Computed values

## cubic LiCaP7 (P213)
DD-r2SCANH results
calculated electronic band gap: 3.84 eV

## orthorhombic RbCdAs (Cmcm)
HSEsol results
calculated min. direct gap: 0.29 eV
D_calc: 4.80 g/cm3
energy relative to competing phases: 39 meV/atom

## tetragonal HgAl2Te4 (I-4)
HSEsol results
total magnetic moment per atom: 0.00 μB per atom

## orthorhombic VBO3 (Pnma)
DFT (PBE) results
formation enthalpy: -2.28 eV per atom

## Na2CrSe2 (Immm)
r2SCAN+rVV10 results
average volume per atom: 22.6 Å³ per atom

## rhombohedral MnPtF6 (R-3)
r2SCAN+U results
average volume per atom: 13.2 Å³ per atom
experiment: volume 13.30 Å³/atom (diffraction)

## Sc2Hf2ZrPt5 (Cmcm)
DFT (r2SCAN) results
formation enthalpy: -1.24 eV per atom

## CuCoP2O7 (P1)
r2SCAN+U results
formation enthalpy: -2.00 eV per atom

## cubic TiSiO4 (F-43m)
DFT-LDA results
average volume per atom: 20.1 Å³ per atom

## orthorhombic Yb3Hf2O7 (Cmc21)
DFT (r2SCAN) results
electronic contribution to the dielectric constant from r2SCAN: 7.15

## fergusonite LuTaO4 (C2/c)
hybrid DFT (HSE06) results
calculated min. direct gap: 5.84 eV

## tetragonal Si3O4Br2Cl2 (I41)
DFT (r2SCAN) results
average volume per atom: 29.3 Å³ per atom

## cubic Ti2TcCu (Fm-3m)
DFT (r2SCAN) results
calculated electronic band gap: 0.00 eV

## tetragonal HfFeRu4Ge2 (I41/amd)
DFT (PBE) results
D_calc: 11.30 g/cm3
energy relative to competing phases: 3 meV/atom
energy of cohesion: 6.10 eV per atom
N(EF): 0.26 per eV per atom

## orthorhombic Cs2Al2As2O7 (Imm2)
DFT (r2SCAN) results
average volume per atom: 18.9 Å³ per atom

## Li8Sb2O8(O2) (P-1)
hybrid DFT (HSE06) results
calculated min. direct gap: 4.40 eV

## orthorhombic ScNbGe (Pnma)
DFT (r2SCAN) results
formation enthalpy: -0.64 eV per atom

## ZrMoPd6 (I41/amd)
DFT (r2SCAN) results
remark: the magnetic order is undecided
total magnetic moment per atom: 0.00 μB per atom

## Th2MnSi3 (P6/mmm)
DFT (r2SCAN) results
largest atom-resolved magnetic moment: 2.92 Bohr magnetons
saturation magnetisation μ_0M_s: 0.24 T
magnitude of the spin polarization at the Fermi level: 9 %
E(lowest non-FM order) − E(FM): 0.0 meV per magnetic atom

## K2ZnTe2 (Ibam)
DFT (r2SCAN) results
average volume per atom: 35.7 Å³ per atom

## orthorhombic FeTiF7 (Imma)
r2SCAN+U results
D_calc: 3.00 g/cm3
energy relative to competing phases: 40 meV/atom

## matlockite-type BaIF (P4/nmm)
HSEsol results
calculated electronic band gap: 4.80 eV

## rhombohedral Y2Te3 (R-3m)
r2SCAN+rVV10 results
average volume per atom: 34.6 Å³ per atom

## rhombohedral FeVF6 (R-3)
DFT (r2SCAN) results
energy relative to competing phases: -5 meV/atom

## orthorhombic ZnIn2S4 (Cmc21)
DFT (PBE) results
D_calc: 4.26 g/cm3
energy relative to competing phases: 110 meV/atom
energy of cohesion: 3.10 eV per atom
experiment: ZnIn2S4 ((III)a layered polytype, R3m): density 4.38 g/cm³

## tetragonal CsTlHfO3 (I4mm)
hybrid DFT (HSE06) results
calculated min. direct gap: 3.68 eV
D_calc: 6.75 g/cm3

## diaspore-type Co(OH)F
r2SCAN+U+rVV10 results
D_calc: 4.26 g/cm3
energy relative to competing phases: -10 meV/atom

## tetragonal FeGa2O4 (I41/amd)
r2SCAN+U+rVV10 results
largest atom-resolved magnetic moment: 3.33 Bohr magnetons
saturation magnetisation μ_0M_s: 0.00 T
E(lowest non-FM order) − E(FM): -14 meV per magnetic atom

## tetragonal ScTiRh2 (I4/mmm)
DFT (r2SCAN) results
formation enthalpy: -0.90 eV per atom

## hexagonal AgNO3 (P63/m)
DFT (r2SCAN) results
calculated electronic band gap: 2.18 eV

## monoclinic KLuCl4 (P2/c)
DFT (PBE) results
total magnetic moment per atom: 0.00 μB per atom

## orthorhombic BeSiN2 (Pna21)
diffusion Monte Carlo on cohesion (with LDA's fixed nodes) results
diffusion Monte Carlo cohesive energy: 5.87 eV per atom